Computed values

We ran DSH on Al2SnSe [I-42d] and found that its computed direct gap E_g,dir is 1.647 eV.
We ran HSE on Mg4ZnS4Te [I-4] and found that its computed direct gap E_g,dir is 3.694 eV.
We ran HSE on Sc2InYN4 [R-3m] and found that its computed direct gap E_g,dir is 2.672 eV.
We ran TASK on ZrRhBi [F-43m] (-2% biaxial strain in the (001) plane) and found that its computed direct gap E_g,dir is 1.609 eV.
Experiment gives PbBr2 (Pnma) a band gap of 4.1 eV (8 K, two-photon excitation spectroscopy). When PbBr2 (lead(II) bromide) [Fm-3m] is calculated with HSE, the computed direct gap E_g,dir is 3.869 eV.
Experiment gives unstrained HfSe2 (1T, P-3m1) a smallest direct gap of 2.02 eV (reflectivity). We ran PBE0 on 1T-hafnium diselenide (+4.5% shear strain between [1-100] and [0001]) and found that its computed direct gap E_g,dir is 2.879 eV.
When KCu3S2 (C2/m) is measured, the band gap is 1.46 eV (powder, UV-vis absorption). When KCu3S2 [P-3m1] is calculated with GGA-PBEsol, the computed direct gap E_g,dir is 1.444 eV.
When half-Heusler TaFeSb [F-43m] is calculated with DFT-LDA, the computed direct gap E_g,dir is 1.597 eV.